{"formula": "CaMg4Pd2", "sg": "P42/mnm", "case": "(001) surface, 11.0 Å film", "xc": "DFT (r2SCAN)", "calculated band gap [eV]": 0.0}
{"formula": "matlockite-type BaFCl", "sg": "P4/nmm", "xc": "DFT (r2SCAN)", "volume [Å³/atom]": 23, "lab value": "volume 23.56 Å³/atom (diffraction)"}
{"formula": "Ir3Co", "sg": "R-3m", "case": "(11-20) slab, 4.0 Å film", "xc": "DFT (PBEsol)", "work function [eV]": 4.9}
{"formula": "La3NiSi3", "sg": "Imm2", "xc": "DFT (LDA)", "calculated band gap [eV]": 0.0}
{"formula": "BaB2GeO6", "sg": "R-3", "xc": "DFT (PBEsol)", "formation energy [eV/atom]": -2.4}
{"formula": "Sr2NH", "sg": "R-3m", "xc": "AK13", "calculated widest gap near the Fermi level [eV]": 3.319, "calculated gap between filled and empty levels [eV]": 3.319}
{"formula": "Mg8HfZr3Pb4", "sg": "I4/mmm", "xc": "DFT (LDA)", "remark": "doubtful: it includes the strain energy of another functional's geometry", "energy of mixing from Mg2HfPb and Mg2ZrPb in the P4/mmm structure [meV/atom]": -0.293}
{"formula": "La2IrRh3Ga4", "sg": "P-4m2", "case": "V_Rh^× (site 3 of 3), 30-atom cell, from the pure elements", "xc": "hybrid DFT (HSE06)", "remark": "doubtful: it includes the strain energy of another functional's geometry", "formation energy [eV]": 2.2}